{"compound": "Ag2Zn", "space_group": "I4/mmm", "system": "+2.4% biaxial strain in the (100) plane", "method": "optB88-vdW", "remark": "doubtful", "strain energy per atom [meV/atom]": 3.088}
{"compound": "D022 TaPt3", "space_group": "I4/mmm", "method": "HSE06", "electronic DOS in a window of about ±0.2 eV centered on the Fermi energy [states/eV per atom]": 0.264, "average band velocity magnitude at EF [10⁵ m/s]": 7.307}
{"compound": "CaVO2", "space_group": "R-3m, no. 166", "method": "PBEsol", "remark": "not the ground state", "mean atomic volume [Å^3/atom]": 11}
{"compound": "PdSe2", "space_group": "P21/c", "system": "-1% biaxial strain in the (001) plane", "method": "LDA", "mean atomic volume [Å^3/atom]": 20, "expt.": "unstrained PdSe2 (Pbca): volume 21.20 Å³/atom (diffraction)"}
{"compound": "Cu2Al2SeSTe2", "space_group": "C2, no. 5", "method": "HSE06", "calculated E_gap [eV]": 1.8}
{"compound": "TiPtCu", "space_group": "P4/nmm, no. 129", "method": "r²SCAN", "mean atomic volume [Å^3/atom]": 15}
{"compound": "Ir2RhZn", "space_group": "I-4m2, no. 119", "method": "HSE06", "electronic DOS in a window of about ±0.2 eV centered on the Fermi energy [states/eV per atom]": 0.440, "average band velocity magnitude at EF [10⁵ m/s]": 5.483}
{"compound": "Ti2NiAl3", "space_group": "R-3m, no. 166", "method": "HISS", "min. optical phonon freq. at Γ (imag. as negative) [cm^-1]": 122.6}
{"compound": "BaCd2P2", "space_group": "P-3m1, no. 164", "method": "r²SCAN", "calculated min. direct gap [eV]": 1.218, "expt.": "band gap 1.46 eV (powder, photoluminescence)"}
{"compound": "LaPt3Cu2", "space_group": "P6/mmm, no. 191", "method": "r²SCAN", "remark": "doubtful", "electron-phonon resistivity at 300 K [uOhm cm]": 22}
{"compound": "Zr4Te3Se", "space_group": "C2, no. 5", "method": "PBEsol", "B0 [GPa]": 112}
{"compound": "BaAgO4", "space_group": "P-1", "method": "LDA", "mean atomic volume [Å^3/atom]": 15}